Calculated properties

tantalum(IV) carbide (P6<sub>3</sub>mc) by DFT-PBEsol -> density 11.64 g/cm³, mean distance to the nearest neighbour 2.072 Å, lattice constant a 3.407 Å, lattice constant c 16.43 Å, mean distance from the Ta site to its 4 nearest neighbours 2.076 Å; vs experiment: TaC (rock-salt (B1), Fm-3m): density = 14.53 g/cm³ (X-ray diffraction)
Cu<sub>5</sub>Zn (P-3m1), +2.4% biaxial strain in the (11-20) plane by MACE-MPA-0 (machine-learned potential) -> volume 13 Å³/atom
CoHfMn (Imma) by DFT (LDA) (remark: not the ground state) -> density of states within about 0.2 eV of the Fermi level 1.339 states/eV per atom, spin polarisation near the Fermi level -7.88 %, largest spin moment on one atom 0.371 μB
LiMnO2 (P2/c), at 6 GPa by DFT-PBE -> lattice constant a 2.780 Å, lattice constant b 5.659 Å, lattice constant c 5.307 Å, density 4.386 g/cm³, mean distance to the nearest neighbour 1.935 Å, shortest distance from Li to its first shell of neighbours 2.011 Å; vs experiment: LiMnO2 (orthorhombic, Pmmn) at ambient pressure: density = 4.2 g/cm³
HfNb<sub>2</sub>Si<sub>4</sub>Ta (Pmm2) by PET-MAD-S 1.6 (machine-learned potential) (remark: without LO-TO splitting) -> highest zone-center phonon frequency 392 cm-1
CoMn<sub>3</sub>NiPd (P4mm) by DFT-PBE -> density 8.168 g/cm³, mean distance to the nearest neighbour 2.546 Å, lattice constant a 2.967 Å, lattice constant c 8.977 Å, mean distance from the Mn site to its first shell of neighbours 2.614 Å
Si5C7 (Cm), +1% biaxial strain in the (010) plane, other dimensions held by r2SCAN+D3(BJ) -> theoretical band gap 0.0 eV
ordered Si<sub>0.5</sub>Ge<sub>0.5</sub> (Cm) by DFT-PBEsol -> formation energy 0.0 eV/atom
wurtzite indium monoantimonide, -0.8% biaxial strain in the (0001) plane by DFT-PBE -> lowest optical phonon at the zone centre (negative if imaginary) 26.38 cm⁻¹
WCo7 (Pmm2), +1.5% biaxial strain in the (100) plane by PET-OMat-S (machine-learned potential) -> energy relative to the unstrained cell 5.338 meV/atom, mean in-plane stress, positive in tension 4.979 GPa
MoSSe (P-6m2), +6.75% shear strain between [1-100] and [0001] by DFT-HSE06 -> theoretical band gap 1.1 eV; vs experiment: MoSSe (P3m1): optical gap = 1.68 eV (film, 1 layer, photoluminescence)
PbTaTe<sub>3</sub> (P6<sub>3</sub>/mmc), at 1 GPa by DFT-PBEsol -> volume 28 Å³/atom
Al4PAs2Sb (Pm) by DFT-PBEsol -> shortest distance from As to its first shell of neighbours 2.445 Å, longest distance from As to its first shell of neighbours 2.491 Å
Bi<sub>2</sub>HfO<sub>6</sub>Pb (R32), at 6 GPa by DFT-PBE -> hole mass (harmonic mean over directions) 0.628 m_e
ordered WGe<sub>0.5</sub>Si<sub>1.5</sub> (Cm) by WC -> density of states within about 0.2 eV of the Fermi level 0.111 states/eV per atom
Be<sub>4</sub>CdSSe<sub>4</sub> (Imm2) by PET-MAD-S 1.6 (machine-learned potential) -> bulk modulus 74 GPa
HfSb<sub>6</sub>Sr (Cm) by DFT-PBE -> density 7.112 g/cm³, mean distance to the nearest neighbour 2.981 Å, lattice constant a 9.450 Å, lattice constant b 8.565 Å, lattice constant c 6.010 Å, β of the conventional cell 106.9 °
zirconium chloride (P2/c), at 3 GPa by r2SCAN+D3(BJ) -> lattice constant a 6.014 Å, lattice constant b 6.968 Å, lattice constant c 6.033 Å, density 3.245 g/cm³, mean distance to the nearest neighbour 2.378 Å, shortest distance from Zr to its first shell of neighbours 2.310 Å; vs experiment: ZrCl4 (P2/c): a = 6.361, b = 7.407, c = 6.256 Å (X-ray diffraction, on the paper's own axes); ZrCl4 (monoclinic, P2/c) at ambient pressure: density = 2.803 g/cm³ (288 K)
N<sub>2</sub>TiW (P-6m2), +2% biaxial strain in the (0001) plane by DFT-PBEsol -> volume 10 Å³/atom
ordered AlAs<sub>0.5</sub>P<sub>0.5</sub> (P-4m2), -3% uniaxial strain along [001] by DFT-PBE -> volume 22 Å³/atom
CdIn<sub>2</sub>Se<sub>2</sub>Te<sub>2</sub> (C2), +3% uniaxial strain along [100] by DFT (LDA) -> mean electron effective mass 0.08 m_e
HfZr5N6 (P-6m2) by SCAN (remark: doubtful: it includes the strain energy of another functional's geometry) -> formation energy -2.0 eV/atom
sodium lanthanum titanate (I-42m) by DFT (LDA) (remark: doubtful) -> hole mass (harmonic mean over directions) 1.940 m_e
CdInNi<sub>2</sub>Zr (Cmmm), -0.5% uniaxial strain along [001] by MACE-MPA-0 (machine-learned potential) (remark: doubtful: it relaxed to a cell whose proportions differ from the given one's by over 8%) -> energy relative to the unstrained cell 0.061 meV/atom, uniaxial stress, positive in tension -0.231 GPa